Simulation summary

At the r2SCAN meta-GGA level, a (10$\bar{1}$3) slab of Sc$_{4}$HfP$_{5}$ (P6$_{3}$/mmc, hexagonal) shows a surface energy γ of 1.52 J/m2.

According to r2SCAN meta-GGA, Hf$_{4}$Ni$_{3}$CuSn$_{4}$ (P$\bar{4}$3m, cubic) has a ρ(300 K) of 22.9 μΩ·cm.

At the r2SCAN meta-GGA level, NaMgScSe$_{3}$ (R3m, rhombohedral) shows a formation energy of -1.70 eV/atom.

At the HSE06 hybrid DFT level, Ba$_{4}$AlVO$_{8}$ (Pc, monoclinic) shows a calculated smallest direct band-gap energy E$_{g}$,dir of 4.09 eV and a bandgap calculated with spin–orbit coupling (SOC) of 4.08 eV.

According to r2SCAN meta-GGA, TaWC (P3m1) has a formation energy of -0.36 eV/atom.

According to r2SCAN+U+rVV10, güggenite (Cu$_{2}$MgO$_{3}$) has a calculated energy band gap of 2.04 eV. Experiment gives it a band gap of 1.0 eV.

According to r2SCAN meta-GGA, a (10$\bar{1}$0) slab of ordered Ta$_{0.5}$Nb$_{0.5}$N (P6$_{3}$/mmc, hexagonal) has a work function Φ of 4.61 eV.

According to r2SCAN+rVV10, a (101) slab of zinc germanium arsenide (P$\bar{4}$2c, tetragonal) has a surface energy γ of 0.91 J/m2.

According to Boltzmann equation in PET-MAD, on a structure that the potential relaxed and DFT didn't, Ag$_{2}$BaSiTe$_{4}$ (I222, orthorhombic) (temperature: 300) has an average phonon broadening relative to mode frequency at room temperature from the BTE with a machine-learning force field of 18.09 %.

According to r2SCAN meta-GGA, LiPtSb (P63/mmc) has a modulus of rigidity (G) of 25 GPa and an elastic modulus of 70 GPa.

According to r2SCAN meta-GGA, NiMn$_{5}$N$_{5}$ (C2/m, monoclinic) has a mass per unit volume of 6.34 g/cm3, a ΔE vs. competing phases of 50 meV/atom, an E$_{coh}$ per atom of 4.55 eV/atom and a total DOS at the Fermi energy of 0.20 per eV per atom.

At the r2SCAN meta-GGA level, Bi$_{3}$IrO$_{7}$ (Cmcm, orthorhombic) shows a second-largest principal plasma energy ħω_p as a fraction of the largest of 0.98, a total solar absorptance of a smooth, flat surface of 72 %, a T$_{vis}$ (daylight, 10 nm thick film) of 81 %, a plasmonic quality factor −ε$_{1}$/ε$_{2}$ at 633 nm of 0.00, an optical reflectance for 633 nm light of 13 % and a reflectance difference between polarizations at 633 nm of 5 points.

According to HSE06 hybrid DFT, InSCl (Pbca) has a magnetic moment per atom of 0.00 Bohr magnetons per atom.

According to r2SCAN meta-GGA, Ti2CuAl5 (P4/mmm) (spin-orbit: if heavy) has a 300 K resistivity of 8-nm-wide square nanowires from r2SCAN, corrected for spin-orbit interaction where applicable of 26.3 μΩ·cm.

According to r2SCAN+rVV10, a (20$\bar{1}$) slab of Cs$_{4}$BeBiAs (P2$_{1}$/m, monoclinic) has a surface energy γ of 0.22 J/m2.

At the HSEsol level, Li$_{3}$Au$_{5}$S$_{4}$ (R$\bar{3}$m, rhombohedral) shows a magnetic moment per atom of 0.00 Bohr magnetons per atom.

According to r2SCAN meta-GGA, a (201) slab of BiAsO$_{3}$ (Cc, monoclinic) has a surface energy γ of 0.47 J/m2.

At the r2SCAN meta-GGA level, a (111) slab of Co$_{2}$CdIn$_{5}$ (Cccm, orthorhombic) shows a surface energy γ of 0.72 J/m2.

According to HSE06 hybrid DFT, B$_{4}$O$_{3}$N$_{2}$ (Fmm2, orthorhombic) has a calculated energy band gap of 5.59 eV.

At the HSE06 hybrid DFT level, ordered W$_{0.875}$Mo$_{0.125}$Te$_{2}$ (Pm, monoclinic) shows a formation energy of -0.18 eV/atom.

According to r2SCAN meta-GGA, Ni$_{2}$FeS$_{2}$ (C2, monoclinic) has a calculated energy band gap of 0.00 eV.

According to Boltzmann equation in PET-MAD, on a structure that the potential relaxed and DFT didn't, Cs5SiBiAs2 (P21/m) (temperature: 300) has a directionally averaged lattice contribution to the thermal conductivity at room temperature (MLFF + BTE) of 0.22 W/mK, a highest principal lattice thermal conductivity at room temperature from the Peierls–Boltzmann equation with a machine-learned force field of 0.30 W/mK, a lowest directional lattice thermal conductivity at room temperature from the Boltzmann transport equation with a machine-learning interatomic potential of 0.16 W/mK, a lattice thermal conductivity anisotropy ratio κ$_{max}$/κ$_{min}$ at room temperature (BTE, machine-learned potential) of 1.93, an orientation-averaged phonon thermal conductivity at room temperature excluding phonon-isotope scattering (BTE with MLIP force constants) of 0.24 W/mK and an average phonon broadening relative to mode frequency at room temperature from the BTE with a machine-learning force field of 6.52 %.

At the r2SCAN+rVV10 level, PdTe2Cl6 (P-1) shows a formation energy of -0.69 eV/atom.

According to G₀W₀@r2SCAN, zinc blende boron phosphide (F$\bar{4}$3m, cubic) has a calculated smallest vertical QP gap minus fundamental QP gap (G₀W₀ without e–h interaction) of 2.37 eV.

According to r2SCAN meta-GGA, ScW2C3 (R-3m) has a mass per unit volume of 11.54 g/cm3, a ΔE vs. competing phases of 94 meV/atom, an E$_{coh}$ per atom of 7.42 eV/atom and a total DOS at the Fermi energy of 0.48 per eV per atom.

At the HSE06 hybrid DFT level, CsPbSb (P3m1, trigonal) shows a calculated smallest direct band-gap energy E$_{g}$,dir of 0.87 eV.

At the r2SCAN meta-GGA level, ordered BaHf$_{0.25}$Ti$_{0.75}$O$_{3}$ (R3m, rhombohedral) shows a bulk modulus K of 136 GPa.

At the r2SCAN meta-GGA level, ScPt$_{2}$In$_{2}$ (P6$_{3}$/mmc, hexagonal) shows a formation energy of -0.81 eV/atom.

According to r2SCAN meta-GGA, a (01$\bar{1}$8) slab of ordered PbSn$_{0.5}$Ge$_{0.5}$S$_{2}$ (R3m, rhombohedral) has a surface energy γ of 0.18 J/m2.

According to r2SCAN meta-GGA, phosphorus oxynitride (Pca2$_{1}$, orthorhombic) has a mass per unit volume of 2.75 g/cm3, a ΔE vs. competing phases of 237 meV/atom and an E$_{coh}$ per atom of 4.72 eV/atom.

According to r2SCAN meta-GGA, Gd$_{2}$AlSbO$_{7}$ (Imma, orthorhombic) has a maximum local magnetic moment of 6.83 μ_B, a μ_0M_s of 0.00 T and a min(E$_{non}$-FM) − E$_{FM}$ of -3 meV per magnetic atom.

According to r2SCAN meta-GGA, a (111) slab of CuGe$_{2}$ (Fm$\bar{3}$m, cubic) has a surface energy γ of 0.62 J/m2.